Calculated properties

At the r2SCAN level, bismuth gallium oxide (Bi3GaO6) (No. 14) shows a Ga 4p electron count per atom (filled states) of 0.8, a barycentre of the filled part of the Ga 4p band referenced to the valence band edge Ev of -4.10 eV, an O 2p electron count per atom (filled states) of 5.0 and a barycentre of the filled part of the O 2p band referenced to the valence band edge Ev of -2.73 eV.
According to r2SCAN, titanium iridium germanide (Ti6Ir5Ge) (No. 12) has a Ti 3d partial density of states at the Fermi level per eV per Ti atom of 0.57, an Ir 5d partial density of states at the Fermi level per eV per Ir atom of 0.23, a Ge 4s partial density of states at the Fermi level per eV per Ge atom of 0.014 and a Ge 4p partial density of states at the Fermi level per eV per Ge atom of 0.12.
According to r2SCAN+rVV10, Ta4Ni3Te16 (C2/m) has a Ni 3d partial density of states at the Fermi level per eV per Ni atom of 0.17, a Ta 5d partial density of states at the Fermi level per eV per Ta atom of 0.32, a Te 5s partial density of states at the Fermi level per eV per Te atom of 0.006 and a Te 5p partial density of states at the Fermi level per eV per Te atom of 0.19.
In experiments on SnS (Pnma), the electronic permittivity is 19 (single crystal, along b, 300 K, oscillator fit to polarised far-infrared reflectivity). In experiments on SnS (orthorhombic), the refractive index is 3.6 (single crystal, infrared, extrapolated to zero wavelength, excluding lattice and free-carrier parts, infrared reflection). According to r2SCAN+rVV10 shifted to the HSE06 gap, tin sulfide (SnS) (No. 156) has a zero-frequency electronic refractive index of 2.90, an ε_inf of 8.42, a real refractive index (589 nm) of 3.39, an optical birefringence (λ → ∞) of 0.053, an optical anisotropy Δn (589 nm) of 0.064 and a threshold energy for direct absorption of 1 per micrometer of 2.01 eV.